Cd2SeTe2Zn (space group I-4m2) / HSE06 / calculated smallest direct gap: 1.472 eV
F6MgRa2(100) slab (space group I4/mmm), 6.1 Å film / HSE06 / calculated smallest direct gap: 7.452 eV
AlGa2N3 (space group Cmc21) / LDA / calculated smallest direct gap: 2.808 eV [lab value: AlGa2N3 (alloy, P63mc): band gap 4.09 eV (film, photoluminescence peak)]
Pb6STe5 (space group P-3m1) / HISS+SOC / calculated smallest direct gap: 0.227 eV
Cd2P4Sr3(010) slab (space group C2/m), 4.3 Å film / HSE06 / calculated smallest direct gap: 0.851 eV
calcium zirconium oxide(11-20) slab (space group R3c), 11.3 Å film / HSEsol / calculated smallest direct gap: 5.269 eV
ordered Hg0.25Zn0.75Se (space group P3m1) / HSE06 / calculated smallest direct gap: 1.179 eV
ordered SnS0.5Se1.5 (space group R-3m) / HSE06+D3 / calculated smallest direct gap: 1.313 eV
Hf2N2Se(11-20) slab (space group P63/mmc), 7.2 Å film / HISS / calculated smallest direct gap: 2.872 eV
BiIrS (space group Pca21) / HSE06 / calculated smallest direct gap: 1.689 eV / hole mass (harmonic mean over directions): 0.390 m_e
ordered In0.2Al0.8Sb(100) slab (space group I-4m2), 8.8 Å film / HSE06 / calculated smallest direct gap: 1.625 eV
bismuth(III) phosphate(100) slab (space group Cmcm), 10.5 Å film / HSE06 / calculated smallest direct gap: 4.902 eV
As4Ba3Si2(001) slab (space group C2/c), 12.9 Å film / PBEsol / calculated smallest direct gap: 0.779 eV
AgAl2AuO4(11-20) slab (space group P-6m2), 5.8 Å film / r²SCAN / calculated smallest direct gap: 0.970 eV
Pb3CdS4 (space group Imm2), (100) surface, 6.1 Å film / r2SCAN+rVV10 / calculated smallest direct gap: 0.804 eV
CdHg2Se2Te(110) slab (space group Cmc21), 6.6 Å film / sX-LDA / calculated smallest direct gap: 1.793 eV